Computed values

According to DFT (PBEsol), tetragonal Sr2ZnMoO6 has an a-axis lattice constant of 5.543 Å, a lattice parameter c of 8.013 Å, a density ρ of 5.836 g cm⁻³ and a nearest-neighbor distance averaged over all atoms of 2.060 Å. Experiment gives it a = 5.587, c = 7.986 Å (diffraction).